Simulation summary

Within rVV10, PbB2S2OF2 (space group Cm) is found to have a cell volume per atom of 15.8 Å³/atom.
Within PBEsol, SiGe₄C (space group P3m1) (at 6 GPa) is found to have a cell volume per atom of 17.6 Å³/atom.
W2TiSi2C5 (space group R3m) (+1% uniaxial strain along [0001]) was studied in PET-MAD-S 1.6 (machine-learned potential), where its cell volume per atom equals 11.8 Å³/atom.
Within WC, TlCu2Bi (space group Pmmn) is found to have a cell volume per atom of 20.5 Å³/atom.
Within LDA, NaPS (space group P2₁/m) is found to have a cell volume per atom of 21.1 Å³/atom.
Cs₂KLa₃Te₆ (space group C2/m) was studied in PBEsol, where its cell volume per atom equals 40.6 Å³/atom.
Within r2SCAN+rVV10, BaIr2Co (space group R3m) is found to have a cell volume per atom of 22.6 Å³/atom.
ZrTa₂C (space group Cmmm) (+1% biaxial strain in the (001) plane) was studied in optPBE-vdW, where its cell volume per atom equals 16.7 Å³/atom.
3R-molybdenum disulfide was studied in PET-OMat-S+D3(BJ) (machine-learned potential), where its cell volume per atom equals 17.5 Å³/atom. As measured, it has a volume of 17.68 Å³/atom (diffraction).
Within TM, lithium tetraiodoaluminate (space group I-4) (-1.5% biaxial strain in the (100) plane) (remark: doubtful: the cell may not be fully relaxed) is found to have a cell volume per atom of 36.8 Å³/atom.
Within r2SCAN, Sc2Ni2Zn (space group Immm) is found to have a cell volume per atom of 15.6 Å³/atom.
Ta₂As (space group P-62m) was studied in r2SCAN, where its cell volume per atom equals 16.7 Å³/atom.